Simulation summary

- cubic boron arsenide, under biaxial strain of +2.4% in the (001) plane: PBEsol volume per atom 14.1 Å3/atom [observed: unstrained BAs (F-43m): volume = 13.63 Å³/atom (diffraction)]
- B2 VRu, shear strain of +3.6% between the [001] and [110] directions: r²SCAN electronic DOS in a window of about ±0.2 eV centered on the Fermi energy 1.494 states/eV per atom, average electron speed at the Fermi level 3.207 10⁵ m/s, directionally averaged bare plasma frequency 6.015 eV, mean ρ_0 × λ over crystal directions 5.114 10⁻¹⁶ Ω m², energy difference ΔE with respect to the unstrained lattice 6.131 meV/atom, shear stress 3.893 GPa
- YZnSn intermetallic (space group P63mc), in the YAuSn lattice: PBE electronic DOS in a window of about ±0.2 eV centered on the Fermi energy 0.481 states/eV per atom
- tin cadmium selenide SnCdSe2 (space group R-3m): PBEsol ΔE_f -0.45 eV atom⁻¹
- 211 MAX phase vanadium aluminum carbide: PBE electronic DOS in a window of about ±0.2 eV centered on the Fermi energy 0.572 states/eV per atom
- magnesium zinc fluoride MgZn3F8 (space group Immm): PBEsol static relative permittivity 7.1
- L10 PdAu: PBEsol bulk modulus 191 GPa
- ZnTe (space group F-43m): PBEsol ΔE_f -0.39 eV atom⁻¹ [observed: formation enthalpy = -120 kJ/mol (cubic)]
- Mo (space group Im-3m): r²SCAN electronic DOS in a window of about ±0.2 eV centered on the Fermi energy 0.562 states/eV per atom, average electron speed at the Fermi level 8.408 10⁵ m/s, directionally averaged bare plasma frequency 8.677 eV, mean ρ_0 × λ over crystal directions 6.216 10⁻¹⁶ Ω m² [observed: plasma energy = 7.2 eV (295 K, Drude fit); Mo (Im-3m): product of resistivity and mean free path = 6.2 10⁻¹⁶ Ω m² (film, 295 K, by Fuchs' model, Fuchs-Sondheimer fit of resistivity against thickness)]
- wurtzite ZnO (space group P63mc), -0.75% biaxial strain in the (0001) plane: LDA CBM effective mass 0.15 m_e [observed: unstrained ZnO (P63mc): electron mass = 0.3 m_e]
- InBN2 (space group P-4m2), under biaxial strain of -3% in the (001) plane: PBEsol (remark: doubtful) one-third of the trace of the high-frequency dielectric tensor 9.431, isotropic average of the lattice thermal conductivity tensor at 300 K 65.66 W m⁻¹ K⁻¹, lattice thermal conductivity κ_⊥ (normal to c) at 300 K 76.09 W m⁻¹ K⁻¹, κ_L along the c axis at 300 K 44.81 W m⁻¹ K⁻¹, isotropic average of the lattice thermal conductivity tensor at 300 K in the absence of isotopic disorder 66.73 W m⁻¹ K⁻¹, orientationally averaged refractive index in the long-wavelength limit 3.071
- Al3PAs2 (space group P3m1): r²SCAN theoretical E_g 1.72 eV
- damiaoite (PtIn2): r²SCAN total EPC strength λ 0.338, electron mean free path (EMFP) at 300 K 17.27 nm
- wurtzite AlN (space group P63mc), +1.5% biaxial strain in the (0001) plane: r²SCAN CBM effective mass 0.30 m_e
- yttrium scandium tantalum oxide YScTa2O8 (space group P2): LDA bulk modulus 86 GPa
- L11 PtCu (space group R-3m), (0001) in-plane biaxial strain of +3%, no out-of-plane cell relaxation: PBEsol average nearest-neighbour interatomic distance 2.658 angstrom, shortest Cu–neighbor distance in the first coordination shell 2.658 angstrom, largest Cu–ligand distance in the first coordination shell 2.786 angstrom